Simulation summary

- Mn3 O8 Ru1 (Pm), ε_[100] = +0.8%, uniaxial: MACE-MPA-0 (machine-learned potential) (remark: not the ground state) volume 11 A^3/atom
- O2 Si1 (I4/mmm), uniaxial strain ∥ [100]: -3%, transverse dimensions constant: HSE06@PBE theoretical E_gap 7.2 eV; vs expt.: unstrained O2 Si1 (phase not stated): band gap = 9.0 eV (300 K)
- Cd2SnZnO4 (Amm2), at 6 GPa: LDA volume 13 A^3/atom
- Re4 S3 Se2 Te3 (P3m1): rSCAN (remark: doubtful: it includes the strain energy of another functional's geometry) heat of formation -0.1 eV per atom
- Ba1 Hf2 O6 Pb1 (P4/mmm), under an applied pressure of 5 GPa: LDA theoretical smallest direct gap 3.726 eV
- hexagonal close-packed Ag, +3% (0001) biaxial strain, out-of-plane dimension fixed: PBEsol ⟨d_NN⟩ 2.896 Å, smallest first-neighbour distance of silver 2.896 Å, maximum distance from Ag to its first-shell neighbors 2.957 Å
- LuMn4B3O10 (Cm): r2SCAN largest atomic spin magnetic moment 4.580 Bohr magnetons
- As2 Ge2 Te5 (P-3m1), uniaxial strain ∥ [11-20]: +1%, transverse dimensions constant: rev-vdW-DF2 ⟨d_NN⟩ 2.915 Å, smallest first-neighbour distance of germanium 2.955 Å, maximum distance from Ge to its first-shell neighbors 2.997 Å
- monoclinic CoSb2 (P2_1/c), ε_[100] = +2.4%, uniaxial: SevenNet-0 (machine-learned potential) volume 21 A^3/atom
- ordered HfSe1.5S0.5, two-dimensional crystal, uniaxial Δa/a_0 = -0.8%, with a the shortest lattice vector: PBE0@PBE theoretical smallest direct gap 1.984 eV
- Cu (Fm-3m), +0.8% biaxial strain in the (001) plane: PBE volume 12 A^3/atom; vs expt.: unstrained Cu (Fm-3m): volume = 11.49 Å³/atom (180 K, diffraction)
- Ca1 Hf2 O6 Sr1 (P4/mmm): PBE0@PBE theoretical E_gap 6.3 eV
- Ca3 Ni1 O6 Tb1 (R-3c): PBE+U a-axis lattice constant 9.360 Å, unit-cell parameter c 11.10 Å
- MnFePtNi (Pmmm): r2SCAN total magnetic moment per atom 2.0 μB per atom
- half-Heusler TiNiSi: MACE-MPA-0 (machine-learned potential) (remark: without LO-TO splitting) ω_max(Γ) 316 cm^-1
- Ni1 Pd1 Si2 (P2_1/m): PBE volume 14 A^3/atom
- Mo1 S2 Se2 W1 (P-6m2), (0001)-plane biaxial strain: -3%: PBE+D3(BJ) volume 18 A^3/atom
- Ge (I4/mmm): MACE-MPA-0+D3(BJ) (machine-learned potential) K_0 62 GPa; vs expt.: Ge (Fd-3m): bulk modulus = 77.8 GPa (single crystal, 298 K, from single-crystal stiffnesses)
- fluorite TiO2: r2SCAN energy relative to the Pnma phase 216.7 meV per atom
- Ag4Ga4SSe7 (Pm): rev-vdW-DF2 crystal density 5.542 g/cm³, ⟨d_NN⟩ 2.445 Å, a-axis lattice constant 6.959 Å, unit cell dimension b 4.030 Å, unit-cell parameter c 13.87 Å, lattice parameter β (conventional cell) 94.16 deg
- Hf3ZrO8 (I-42m), +3% uniaxial strain along [001]: PBEsol volume 11 A^3/atom
- Al2B3N2P3 (Cm), +3% uniaxial strain along [010]: LDA a-axis lattice constant 19.25 Å, unit cell dimension b 3.094 Å, unit-cell parameter c 4.064 Å, crystal density 2.902 g/cm³, ⟨d_NN⟩ 1.770 Å, smallest first-neighbour distance of nitrogen 1.494 Å
- Hf1 O4 W1 (P4/mmm): PET-OMat-S (machine-learned potential) isotropic shear modulus μ (Hill approximation) 133.4 GPa, E_Hill 339.9 GPa, Poisson's ratio (Voigt–Reuss–Hill average) 0.274, polycrystalline P-wave velocity 6.270 km s⁻¹, transverse acoustic velocity v_T in polycrystalline form 3.501 km s⁻¹, Debye temperature Θ_D from the average sound velocity 524.3 K
- ordered Ga0.5Al0.5N (P4/mmm), (001)-plane biaxial strain: +0.8%: PBEsol (001) out-of-plane strain -0.686 %